First-principles data

According to DFT-r2SCAN, L21 Co₂MnGa has a lattice constant a of 5.677 Å, a density of 8.807 g/cm³, a mean distance to the nearest neighbour of 2.458 Å, a shortest distance from Ga to its first shell of neighbours of 2.458 Å and a longest distance from Ga to its first shell of neighbours of 2.458 Å. As measured, Co2MnGa (Fm-3m) has a = 5.77 Å (L21, 298 K).

At the PET-OMat-S (machine-learned potential) level, AlAs [P42/mnm] (-2.4% uniaxial strain along [110]) shows a mean lattice thermal conductivity at 300 K of 23.35 W/(m K), a lattice thermal conductivity across the c axis at 300 K of 19.32 W/(m K), a lattice thermal conductivity along the c axis at 300 K of 31.41 W/(m K) and a mean lattice thermal conductivity at 300 K with a single isotope of each element of 23.35 W/(m K). Experimentally, unstrained AlAs (F-43m) has a thermal conductivity of 0.9 W/(cm K), or 90 W/(m K) (300 K, lattice part). Experimentally, unstrained AlAs (zincblende, F-43m) has a thermal conductivity of 0.8 W/(cm K) and a thermal conductivity of 0.91 W/(cm K) (300 K).

According to MACE-MPA-0 (machine-learned potential), In3 Mg1 O1 [Pm3̄m, cubic] has a volume of 20.3 Å³ per atom.

At the HISS level, Cu1 La1 O2 [P6₃/mmc, hexagonal] shows an elastic constant C33 of 218.4 GPa, an elastic constant C44 of 12.85 GPa and a Poisson's ratio (Hill average) of 0.374.

At the DFT-PBEsol level, As1 Cs2 Li4 Sb1 [Pmm2, orthorhombic] shows a volume of 28.4 Å³ per atom.

According to DFT-r2SCAN, Au1 In4 Ni3 [Im3̄m, cubic] (remark: without LO-TO splitting) has a top optical phonon of 196 cm⁻¹.

At the DFT-r2SCAN level, K2 Pd3 Se4 [Fmmm, orthorhombic] shows an energy of formation of -0.81 eV per atom.

According to SevenNet-0 (machine-learned potential), ordered CGe₀.₆Si₀.₄ [R3m, rhombohedral] has an energy of formation of 0.53 eV per atom.

At the LAK level, BeZnS2 [P-4m2] (-1.5% uniaxial strain along [001]) shows a volume of 17.3 Å³ per atom.

At the DFT-PBEsol level, Br3 Sr1 [P1̄, triclinic] shows a volume of 34.5 Å³ per atom.

According to DFT-HSE06, Ca1 Mg1 Te2 [R3̄m, rhombohedral] (-3.6% (0001) biaxial strain) has a calculated band gap of 2.07 eV.

At the DFT-HSE06 level, F5 Ga1 Na2 [P4/mmm, tetragonal] shows a mean electron mass of 0.58 electron masses.

At the r2SCAN+D3(BJ) level, Mo1 S4 Zr1 [Pm, monoclinic] shows a density of states within about 0.2 eV of the Fermi level of 0.572 states/eV per atom.

At the DFT-PBEsol level, Pb1 Se1 Sn4 Te4 [I4/mmm, tetragonal] shows a bulk modulus of 48 GPa.

According to HSEsol, C1 Lu2 Zn1 [P6₃/mmc, hexagonal] (with the lattice vectors of Sc₂ZnC) has a density of states within about 0.2 eV of the Fermi level of 0.527 states/eV per atom.

According to DFT-r2SCAN, Eu10MgCd [I4/mmm] has a lowest optical phonon at the zone centre (negative if imaginary) of -27.82 cm⁻¹.

At the DFT-PBEsol level, In2 Mg1 P2 [P6₃/mmc, hexagonal] shows a volume of 22.4 Å³ per atom.

At the DFT-r2SCAN level, AgGeP [R3m] (remark: without LO-TO splitting) shows a top optical phonon of 429 cm⁻¹.

At the rSCAN level, MgZnTe2 [P-4m2] (+2.4% uniaxial strain along [001], other dimensions held) shows a calculated band gap of 1.96 eV.

At the DFT-HSE06 level, Al3 B1 P3 Sb1 [Amm2, orthorhombic] shows a calculated smallest direct gap of 1.573 eV.

At the DFT-r2SCAN level, Mn4Zn3GaGe4 [Amm2] shows a volume of 14.9 Å³ per atom.

According to r2SCAN+SOC, Al1 Nb1 [C2/m, monoclinic] has a density of states within about 0.4 eV of the Fermi level of 0.450 states/eV per atom.

At the B3LYP level, ordered Mg₀.₅Zn₀.₅O [P4̄m2, tetragonal] shows a calculated smallest direct gap of 4.097 eV. In the lab, Mg0.5Zn0.5O (alloy, P63mc) shows a band gap of 4.5 eV (film).

At the DFT-PBEsol level, CrAg8 [I4/mmm] shows a net moment of 0.48 μB per atom.